Calculated properties

According to PBE0, the (100) surface of Ag2CeYSe4 (C2/m) (18.5 Å film) has a theoretical band gap of 3.1 eV. According to RPBE, KNaO6Sb2 (R3) has an electron band mass of 0.45 m₀. Experiment gives KOTl (C2/m) a = 12.87, b = 3.621, c = 6.286 Å (structure determination, on the paper's own axes). At the r2SCAN level, KOTl (C2/m) shows an a-axis length of 12.98 Å, a lattice parameter b of 3.622 Å, a length of lattice vector c of 6.254 Å, a ρ_calc of 6.123 g/cm^3, an average nearest-neighbour interatomic distance of 2.448 Å and an average distance between K and its 3 nearest neighbours of 2.685 Å. According to PBEsol, a nitrogen substitutional on carbon (N(C)) in C2TaZr (R-3m) (1-in-14 replacement) has a DOS within ~0.4 eV of E_F of 0.280 states/eV per atom. At the PBEsol level, Ag3C2LiO6 (P1) shows an electron band mass of 0.96 m₀. According to PBE, the (100) face of GeNi2SiTi2 (Pmn2_1) (slab thickness = 7.4 Å) has a DOS within ~0.2 eV of E_F of 1.068 states/eV per atom. At the PBEsol level, Al2Ga2O8Si (C2/m) shows an E_f of -2.6 eV atom⁻¹. Measurements on Si3N4 (amorphous) find an electron affinity of 2.1 eV. According to PW91, the (0001) surface of β-Si3N4 (P63/m) (5.8 Å film) has an electron affinity of 3.9 eV.